tetragonal BaTl2In2 (I4/mmm, No. 139) by DFT-r2SCAN → maximum phonon frequency ω_max at the Gamma point (no NAC) 113 cm⁻¹, wavenumber of the softest optical phonon -29 cm⁻¹
rhombohedral CuInZrO4 (R3m, No. 160) by DFT-r2SCAN → maximum phonon frequency ω_max at the Gamma point (no NAC) 915 cm⁻¹
orthorhombic LuTcB4 (Cmmm, No. 65) by DFT-r2SCAN → maximum phonon frequency ω_max at the Gamma point (no NAC) 930 cm⁻¹, wavenumber of the softest optical phonon 121 cm⁻¹, root-mean-square vibrational frequency 534 cm⁻¹
Na2MoO4 (Fd-3m) by DFT-r2SCAN → maximum phonon frequency ω_max at the Gamma point (no NAC) 910 cm⁻¹, position of the strongest Raman peak between 120 and 400 cm⁻¹ 309 cm⁻¹, absolute Raman efficiency of the dominant line in the 120–400 cm⁻¹ window 100.9 10⁻⁹ per cm and steradian, Raman efficiency summed over all non-longitudinal modes between 120 and 400 cm⁻¹ 119.7 10⁻⁹ per cm and steradian, fraction of the full spectrum's integrated Raman intensity due to the strongest line from 120 to 400 cm⁻¹ 39 % [experiment: highest zone-centre phonon = 888 cm⁻¹ (cubic spinel, powder, 300 K, Raman spectroscopy)]
trigonal Rb2Bi2Al2O7 (P-3m1, No. 164) by DFT-r2SCAN → maximum phonon frequency ω_max at the Gamma point (no NAC) 953 cm⁻¹, frequency of the most intense IR-active mode 721 cm⁻¹, strongest IR peak intensity normalized to the sum of all IR intensities 62 %, IR intensity of the strongest mode 4378 km/mol per formula unit, total integrated infrared absorption intensity per unit volume 29.09 km/mol per Å³
CoP2 (Pa-3) by DFT-r2SCAN → maximum phonon frequency ω_max at the Gamma point (no NAC) 440 cm⁻¹, wavenumber of the softest optical phonon -63 cm⁻¹
orthorhombic ScBr2F (Immm, No. 71) by r2SCAN+rVV10 → maximum phonon frequency ω_max at the Gamma point (no NAC) 454 cm⁻¹, position of the strongest Raman peak between 120 and 400 cm⁻¹ 172 cm⁻¹, absolute Raman efficiency of the dominant line in the 120–400 cm⁻¹ window 353.5 10⁻⁹ per cm and steradian, Raman efficiency summed over all non-longitudinal modes between 120 and 400 cm⁻¹ 365.9 10⁻⁹ per cm and steradian, fraction of the full spectrum's integrated Raman intensity due to the strongest line from 120 to 400 cm⁻¹ 60 %
monoclinic Cu2SiS3 (Cc) by DFT-r2SCAN → maximum phonon frequency ω_max at the Gamma point (no NAC) 553 cm⁻¹, position of the strongest Raman peak between 120 and 400 cm⁻¹ 351 cm⁻¹, absolute Raman efficiency of the dominant line in the 120–400 cm⁻¹ window 2844.1 10⁻⁹ per cm and steradian, Raman efficiency summed over all non-longitudinal modes between 120 and 400 cm⁻¹ 9627.1 10⁻⁹ per cm and steradian, fraction of the full spectrum's integrated Raman intensity due to the strongest line from 120 to 400 cm⁻¹ 22 %
tetragonal LiSrH2Br (P4mm, No. 99) by DFT-r2SCAN → maximum phonon frequency ω_max at the Gamma point (no NAC) 996 cm⁻¹, frequency of the most intense IR-active mode 636 cm⁻¹, strongest IR peak intensity normalized to the sum of all IR intensities 54 %, IR intensity of the strongest mode 3036 km/mol per formula unit, total integrated infrared absorption intensity per unit volume 57.45 km/mol per Å³
orthorhombic Li2LaAg (Cmcm, No. 63) by DFT-r2SCAN → maximum phonon frequency ω_max at the Gamma point (no NAC) 333 cm⁻¹, wavenumber of the softest optical phonon 42 cm⁻¹, frequency ω for in-phase motion of lanthanum and its periodic copies 76 cm⁻¹
monoclinic Hg4B4O8·H2O (C2, No. 5) by DFT-r2SCAN → maximum phonon frequency ω_max at the Gamma point (no NAC) 3441 cm⁻¹, absolute Raman efficiency of the dominant line in the 120–400 cm⁻¹ window 129.9 10⁻⁹ per cm and steradian, Raman efficiency summed over all non-longitudinal modes between 120 and 400 cm⁻¹ 398.0 10⁻⁹ per cm and steradian, fraction of the full spectrum's integrated Raman intensity due to the strongest line from 120 to 400 cm⁻¹ 8 %
tetragonal LiCaOsH6 (I-4m2, No. 119) by DFT-r2SCAN → maximum phonon frequency ω_max at the Gamma point (no NAC) 2026 cm⁻¹, wavenumber of the softest optical phonon -953 cm⁻¹
RbSbF6 (R-3) by r2SCAN+rVV10 → maximum phonon frequency ω_max at the Gamma point (no NAC) 641 cm⁻¹, position of the strongest Raman peak between 120 and 400 cm⁻¹ 288 cm⁻¹, absolute Raman efficiency of the dominant line in the 120–400 cm⁻¹ window 16.4 10⁻⁹ per cm and steradian, Raman efficiency summed over all non-longitudinal modes between 120 and 400 cm⁻¹ 27.0 10⁻⁹ per cm and steradian, fraction of the full spectrum's integrated Raman intensity due to the strongest line from 120 to 400 cm⁻¹ 16 %
LiCo2P2 (I4/mmm) by DFT-r2SCAN → maximum phonon frequency ω_max at the Gamma point (no NAC) 501 cm⁻¹, wavenumber of the softest optical phonon 214 cm⁻¹, root-mean-square vibrational frequency 302 cm⁻¹
orthorhombic NaAgO2 (Pnma, No. 62) by DFT-r2SCAN → maximum phonon frequency ω_max at the Gamma point (no NAC) 596 cm⁻¹
hexagonal Li6SrRh2 (P6/mmm, No. 191) by DFT-r2SCAN → maximum phonon frequency ω_max at the Gamma point (no NAC) 529 cm⁻¹, wavenumber of the softest optical phonon 56 cm⁻¹, frequency ω for in-phase motion of strontium and its periodic copies 69 cm⁻¹
monoclinic CrP2 (C2/m, No. 12) by DFT-r2SCAN → maximum phonon frequency ω_max at the Gamma point (no NAC) 516 cm⁻¹, wavenumber of the softest optical phonon 242 cm⁻¹, root-mean-square vibrational frequency 319 cm⁻¹
hexagonal Be (P63/mmc, No. 194) by DFT-r2SCAN → maximum phonon frequency ω_max at the Gamma point (no NAC) 981 cm⁻¹, wavenumber of the softest optical phonon 240 cm⁻¹, root-mean-square vibrational frequency 524 cm⁻¹
hexagonal BiF3 (P63/mmc, No. 194), window: 120 400 by DFT-PBEsol → maximum phonon frequency ω_max at the Gamma point (no NAC) 446 cm⁻¹
orthorhombic SrSn4 (Cmcm, No. 63) by DFT-r2SCAN → maximum phonon frequency ω_max at the Gamma point (no NAC) 154 cm⁻¹, wavenumber of the softest optical phonon 33 cm⁻¹, frequency ω for in-phase motion of strontium and its periodic copies 106 cm⁻¹
hexagonal LuNiZn4 (P-6m2, No. 187) by DFT-r2SCAN → maximum phonon frequency ω_max at the Gamma point (no NAC) 288 cm⁻¹, wavenumber of the softest optical phonon 69 cm⁻¹, Lu Einstein frequency (other atoms held fixed) 92 cm⁻¹
cubic K3ReH6 (Fm-3m, No. 225) by DFT-r2SCAN → maximum phonon frequency ω_max at the Gamma point (no NAC) 1917 cm⁻¹, wavenumber of the softest optical phonon -18 cm⁻¹
monoclinic ScOF (P21/c) by DFT-r2SCAN → maximum phonon frequency ω_max at the Gamma point (no NAC) 677 cm⁻¹, position of the strongest Raman peak between 120 and 400 cm⁻¹ 359 cm⁻¹, absolute Raman efficiency of the dominant line in the 120–400 cm⁻¹ window 61.3 10⁻⁹ per cm and steradian, Raman efficiency summed over all non-longitudinal modes between 120 and 400 cm⁻¹ 172.4 10⁻⁹ per cm and steradian, fraction of the full spectrum's integrated Raman intensity due to the strongest line from 120 to 400 cm⁻¹ 21 %
rhombohedral K2Pb2Ge2O7 (R-3m, No. 166) by DFT-r2SCAN → maximum phonon frequency ω_max at the Gamma point (no NAC) 914 cm⁻¹
orthorhombic Ta2Ni2H3 (Pmc21, No. 26) by DFT-r2SCAN → maximum phonon frequency ω_max at the Gamma point (no NAC) 1599 cm⁻¹, wavenumber of the softest optical phonon 68 cm⁻¹, frequency ω for in-phase motion of hydrogen and its periodic copies 1307 cm⁻¹
trigonal SrAl2Ge2 (P-3m1, No. 164) by DFT-r2SCAN → maximum phonon frequency ω_max at the Gamma point (no NAC) 311 cm⁻¹, wavenumber of the softest optical phonon 82 cm⁻¹, frequency ω for in-phase motion of strontium and its periodic copies 108 cm⁻¹
monoclinic Pb2CdO2I2 (C2/m, No. 12) by r2SCAN+rVV10 → maximum phonon frequency ω_max at the Gamma point (no NAC) 427 cm⁻¹, position of the strongest Raman peak between 120 and 400 cm⁻¹ 125 cm⁻¹, absolute Raman efficiency of the dominant line in the 120–400 cm⁻¹ window 634.2 10⁻⁹ per cm and steradian, Raman efficiency summed over all non-longitudinal modes between 120 and 400 cm⁻¹ 842.2 10⁻⁹ per cm and steradian, fraction of the full spectrum's integrated Raman intensity due to the strongest line from 120 to 400 cm⁻¹ 20 %
hexagonal Th2ScSi6 (P6/mmm, No. 191) by DFT-r2SCAN → maximum phonon frequency ω_max at the Gamma point (no NAC) 456 cm⁻¹, wavenumber of the softest optical phonon 33 cm⁻¹, frequency ω for in-phase motion of scandium and its periodic copies 117 cm⁻¹
orthorhombic Ta2MoH2 (Imm2, No. 44) by DFT-r2SCAN → maximum phonon frequency ω_max at the Gamma point (no NAC) 1512 cm⁻¹, wavenumber of the softest optical phonon 120 cm⁻¹, frequency ω for in-phase motion of hydrogen and its periodic copies 1305 cm⁻¹
tetragonal LiAlS2 (I-42d, No. 122) by r2SCAN+rVV10 → maximum phonon frequency ω_max at the Gamma point (no NAC) 444 cm⁻¹, position of the strongest Raman peak between 120 and 400 cm⁻¹ 287 cm⁻¹, absolute Raman efficiency of the dominant line in the 120–400 cm⁻¹ window 167.9 10⁻⁹ per cm and steradian, Raman efficiency summed over all non-longitudinal modes between 120 and 400 cm⁻¹ 265.7 10⁻⁹ per cm and steradian, fraction of the full spectrum's integrated Raman intensity due to the strongest line from 120 to 400 cm⁻¹ 58 %
rhombohedral CaTiO3 (R3c, No. 161) by DFT-r2SCAN → maximum phonon frequency ω_max at the Gamma point (no NAC) 831 cm⁻¹, position of the strongest Raman peak between 120 and 400 cm⁻¹ 262 cm⁻¹, absolute Raman efficiency of the dominant line in the 120–400 cm⁻¹ window 1354.9 10⁻⁹ per cm and steradian, Raman efficiency summed over all non-longitudinal modes between 120 and 400 cm⁻¹ 4333.9 10⁻⁹ per cm and steradian, fraction of the full spectrum's integrated Raman intensity due to the strongest line from 120 to 400 cm⁻¹ 23 %
rhombohedral ScAlO3 (R3c, No. 161) by r2SCAN+rVV10 → maximum phonon frequency ω_max at the Gamma point (no NAC) 727 cm⁻¹, position of the strongest Raman peak between 120 and 400 cm⁻¹ 275 cm⁻¹, absolute Raman efficiency of the dominant line in the 120–400 cm⁻¹ window 24.5 10⁻⁹ per cm and steradian, Raman efficiency summed over all non-longitudinal modes between 120 and 400 cm⁻¹ 100.7 10⁻⁹ per cm and steradian, fraction of the full spectrum's integrated Raman intensity due to the strongest line from 120 to 400 cm⁻¹ 12 %